Computed values

[SCAN0] Ba3Lu4O9 [R32]: calculated smallest direct gap = 5.666 eV; vs experiment: Ba3Lu4O9 (R3): band gap = 5.64 eV (powder, diffuse reflectance)
[hybrid DFT (HSE06)] Cs2HgSiSe4 [I-42m]: calculated smallest direct gap = 2.772 eV
[hybrid DFT (HSE06)] lutetium disilicate (Lu2Si2O7) [C2/m], at 4 GPa: calculated smallest direct gap = 6.600 eV; vs experiment: Lu2Si2O7 (C2/m) at ambient pressure: optical gap = 7.15 eV (10 K, exciton peak in synchrotron VUV luminescence excitation)
[DFT (r2SCAN)] Ga2Al4P3Bi3 [P-4m2], on the lattice of Ga2Al4P3Sb3: calculated smallest direct gap = 0.335 eV